Simulation summary

wurtzite zinc sulphide (P6$_3$mc, No. 186), under biaxial strain of +3% in the (11$\bar{2}$0) plane; AM05 (remark: without LO-TO splitting); highest optical phonon frequency at Γ: 309 1/cm; vs experiment: unstrained ZnS (F-43m): highest zone-centre phonon 278 cm⁻¹ (at 16 K, by Raman scattering)